First-principles data

formula; space group; system; method; result; experiment
Mg3N2; I4/mmm; -; r2SCAN; "ρ 2.02 g/cc; cohesive energy E_c 3.65 eV/atom"; Mg3N2 (Ia-3): density = 2.704 g/cm³ (X-ray), cohesive energy = 3.8417 eV per atom (enthalpy of atomisation at 298.15 K)
Gd2Zr2O7; Fd-3m; -; HSE06; theoretical E_g^dir 4.71 eV; -
intermetallic CoRuGa; P6₃/mmc, no. 194; (11-20) face; r2SCAN; WF 4.66 eV; -
lead titanium oxide Pb₂Ti₃O₈; C2/m, no. 12; (100) face; r2SCAN+U; VBM depth below vacuum 5.13 eV; -
Sb₄Te₃; R-3m, no. 166; -; r2SCAN with spin-orbit coupling; signed inversion gap at the r2SCAN level (positive if normal, negative if inverted) -1.05 eV; -
Cu₃AsSe₂S₂; C2, no. 5; -; r2SCAN; E_form -0.23 eV/atom; -
hafnium cobalt silicide Hf₃Co₄Si₄; Immm, no. 71; -; r2SCAN; theoretical electronic band gap 0.00 eV; -
LaBi₂O₄Cl; P2₁/c, no. 14; start: HSE06; GW (G0W0@HSE06); theoretical electronic band gap 4.06 eV; band gap = 2.79 eV (powder, optical absorption edge)
Ra₂HBr₂F; P4/nmm, no. 129; -; HSE06; theoretical electronic band gap 4.81 eV; -
double perovskite Ba₂NiMoO₆; -; -; r2SCAN; "maximum atomic magnetic moment μ_max 1.66 μ_B; μ_0M_s 0.00 T; energy change from FM to the most stable non-FM ordering -27 meV per magnetic atom"; ordered moment = 2.04 μB (for Ni, neutron powder diffraction)
gallium aluminum antimonide Ga₃AlSb₄; P-43m, no. 215; -; HSE06; theoretical E_g^dir 1.09 eV; -
YSc(BO₃)₂; R-3, no. 148; (01-12) face; r2SCAN; surface energy per unit area 1.00 J/m^2; -